CaLa2CoO6 [R-3] by PBEsol+DMFT at 600 K with no U on the anions (remark: as a metal, which may be false) -> DMFT-calculated visible light transmission (VLT) through a 10 nm metal layer 67 %, DMFT optical conductivity integrated up to 0.5 eV, normalized to the band-structure value 9 %, α_sol (flat metal surface, DMFT) 77 %, DMFT absorption coefficient at 633 nm 9.5 per μm, DMFT reflectance at 633 nm 23 %, paramagnetic-phase gap from DMFT optics 0.0 eV
VFe intermetallic [Pm-3m], (210) surface by DFT-r2SCAN -> E_vac − EF 4.08 eV
barium tungsten nitride Ba3WN3 [P63/m] by DFT-r2SCAN -> theoretical density 6.16 g/cc, energy relative to competing phases 34 meV/atom, cohesive energy Ec 5.01 eV atom⁻¹, density of states at the Fermi level 0.14 per eV per atom
tetragonal spinel copper chromite by r2SCAN+U -> maximum atomic magnetic moment μ_max 2.40 μB, magnetisation μ0M 0.82 T, min(E_non-FM) − EFM 4 meV per magnetic atom [experimental value: ordered moment = 2.61 μB (for Cr, the total of its ferrimagnetic and antiferromagnetic components, at 2 K, by neutron diffraction, on a powder), saturation moment per atom = 0.071 μB (tetragonally distorted normal spinel)]
NiAs-type titanium monosulfide by r2SCAN+rVV10 -> plasma frequency anisotropy ωp,mid/ωp,max along the principal axes 0.99, total solar absorptance of a smooth, flat surface 41 %, daylight transmittance at a film thickness of 10 nm 28 %, plasmonic quality factor −ε1/ε2 at 1550 nm 0.28, R at 1550 nm 72 %, ΔR between polarizations at 1550 nm 1 points
V4Zn5 [I4/mmm] by DFT-r2SCAN -> net spin moment 0.00 μB/atom
ordered In0.25Ga0.75N [I-42m] by DFT-HSE06 -> calculated energy band gap 2.17 eV [experimental value: In0.25Ga0.75N (alloy, P63mc): band gap = 2.55 eV (film, 105 nm, 295 K, optical transmission)]
VPt8 [I4/mmm], (411) surface by DFT-r2SCAN -> surface energy σ 1.95 J/m^2
Na3MgHP2O8 [P-1] by DFT-HSE06 -> calculated smallest direct gap 7.02 eV
niobium rhenium boride Nb2ReB2 [P4/mbm] by DFT-r2SCAN -> shear modulus μ 205 GPa, Young's modulus 501 GPa
ScPtZn intermetallic [Cmcm], (130) surface by DFT-r2SCAN -> surface energy σ 1.33 J/m^2
ZnBeO2 [Pna21], (100) surface by DFT-r2SCAN -> ionisation energy 6.43 eV
gallium aluminum oxide GaAlO3 [R32], (01-12) surface by DFT-r2SCAN -> surface energy σ 1.72 J/m^2
antifluorite distrontium silicide, temperature: 900, bands: hse06, carriers: electrons, doping: 19 by strained cells' levels (r2SCAN, without spin-orbit coupling) -> electron deformation potential 3.4 eV
Hf4C3O [Cmmm] by r2SCAN, with independent particles -> thin-film extinction coefficient (k) at λ = 365 nm 1.55, refractive index n of the film at 365 nm 2.48
GaSI [I41/a] by r2SCAN+rVV10 -> wavenumber of the lowest optical phonon at the Γ point 20 1/cm, max. Gamma-point phonon frequency (incl. LO/TO splitting) 365 1/cm
(111) Ag2GeSeS2 surface [Cc] by DFT-r2SCAN -> surface energy σ 0.32 J/m^2
Sc5Sb4Se [Immm] by Eliashberg theory (on r2SCAN's linear response, with PBEsol's spin-orbit correction) -> superconducting thermodynamic critical field Bc at T = 0 K 0 mT
Nb11W5 [Pm-3m] by derived from Eliashberg theory (on r2SCAN's linear response, with PBEsol's spin-orbit correction) -> superconducting thermodynamic critical field Bc at T = 0 K 68 mT
strontium cobalt ruthenium oxide SrCoRuO5 [C2/c], (100) surface by DFT-r2SCAN -> surface energy σ 0.84 J/m^2
Cs2SnF6 (cesium hexafluorostannate) [P-3m1] by r2SCAN's bands fitted to HSE06's (with spin-orbit coupling) -> Eg of the adopted band structure in HSE06 with spin-orbit interaction 7.98 eV
silver cadmium gallium oxide AgCd2GaO4 [I-42m] by DFT-r2SCAN -> formation energy from the elements -1.25 eV atom⁻¹
Hf6Os7Al16 intermetallic [Fm-3m], (210) surface by DFT-r2SCAN -> surface energy σ 2.14 J/m^2
LaCuIn intermetallic [P-62m] by r2SCAN+rVV10 -> formation energy from the elements -0.46 eV atom⁻¹